## Sc2Ti2O7 (C2/m, No. 12), under biaxial strain of +0.75% in the (010) plane
PET-OMat-S (machine-learned potential) results
E_strained − E_unstrained: 1.011 meV per atom
mean biaxial stress (tension positive): 1.558 GPa

## Li2CuBi (Fm-3m), at 8 GPa
revPBE results
theoretical Eg: 0.00 eV

## NaAlS2 (I41/amd, No. 141)
SevenNet-l3i5+D3(BJ) (machine-learned potential) results
lowest optical-branch frequency at the BZ center (negative for an imaginary mode): -163.5 cm⁻¹

## γ-In2S3, under biaxial strain of +1% in the (0001) plane
PET-OMat-S+D3(BJ) (machine-learned potential) results
volume: 22.5 Å^3/atom
experiment: unstrained In2S3 (R-3c): volume 21.83 Å³/atom (diffraction)

## hexagonal ZnSe, under biaxial strain of +0.75% in the (0001) plane
GGA-PBEsol results
volume: 22.7 Å^3/atom
experiment: unstrained ZnSe (P63mc): volume 22.39 Å³/atom (diffraction)

## MoNi (P4/mmm, No. 123), under biaxial strain of +1.6% in the (001) plane
MACE-MPA-0 (machine-learned potential) results
remark: without LO-TO splitting
top zone-centre optical mode: 189 cm⁻¹

## h-BN-type MgO, under biaxial strain of -1.6% in the (11-20) plane
GGA-PBE results
volume: 11.2 Å^3/atom
experiment: unstrained MgO (Fm-3m): volume 9.31 Å³/atom (296 K, diffraction)

## Pb2SnHfO6 (R3m, No. 160), -4.5% strain along [11-20], no Poisson relaxation
GGA-PBE results
me*: 0.34 m_0